Calculated properties

1. cubic Er3InO (Pm-3m, cubic), on the lattice of Sc3InO: r2SCAN meta-GGA net magnetization 1.62 Bohr magnetons per atom
2. monoclinic Cr3Mo2WB6 (C2, monoclinic): MS0 average DOS within approximately ±0.4 eV of the Fermi level 0.471 states/eV per atom
3. rhombohedral HfNb2MoO6 (R3, rhombohedral), on the lattice of HfV2MoO6: DFT (PBEsol) (remark: doubtful: the cells may be in different spin or electronic states, so their differences needn't come from the stated change) wavenumber of the lowest-lying optical phonon at the Brillouin zone centre (negative if imaginary) -192.3 1/cm
4. tetragonal NbPt6Ga (P4/mmm, tetragonal): r2SCAN meta-GGA formation energy from the elements -0.61 eV/atom
5. tetragonal Ni2WCu (P4/mmm, tetragonal): r2SCAN meta-GGA average DOS within approximately ±0.2 eV of the Fermi level 0.535 states/eV per atom, mean Fermi velocity ⟨v_F⟩ 4.333 10⁵ m/s, Voigt–Reuss–Hill shear modulus 90.45 GPa, E_Hill 239.3 GPa, elastic stiffness c11 377.1 GPa, elastic stiffness c12 141.5 GPa
6. orthorhombic La2AuZn3 (Pmm2, orthorhombic): rMS-RPBEl average DOS within approximately ±0.4 eV of the Fermi level 0.844 states/eV per atom
7. rhombohedral Na3CdF6 (R3, rhombohedral): r2SCAN+SOC (remark: doubtful: the average over energy may be far from the value at the Fermi level itself, and can even change the other way) average DOS within approximately ±0.2 eV of the Fermi level 1.032 states/eV per atom
8. orthorhombic NiSn (Pmmn, orthorhombic): r2SCAN meta-GGA wavenumber of the lowest-lying optical phonon at the Brillouin zone centre (negative if imaginary) 77.73 1/cm
9. tetragonal ordered Mg0.25Zn0.75O (P-4m2, tetragonal): HSE06 hybrid DFT calculated minimum direct band gap 2.931 eV; vs experiment: Mg0.25Zn0.75O (alloy, wurtzite, P63mc): band gap 3.8 eV (film, 300 K, optical absorption)
10. trigonal ordered HfS0.25Se1.75 (P3m1, trigonal): MACE-MPA-0 (machine-learned potential) (remark: doubtful: it includes the strain energy of another functional's geometry) formation energy from the elements -1.37 eV/atom
11. inverse Heusler Co2NiGa: r2SCAN meta-GGA crystal density 8.805 g/cm^3, mean NN distance 2.471 Å, lattice parameter a 5.706 Å, mean bond length between the Co site and its 8 nearest neighbours 2.471 Å
12. cubic Ca2ZrFeO6 (Fm-3m, cubic): DFT (PBEsol) (remark: doubtful) cell volume per atom 11.6 Å³ per atom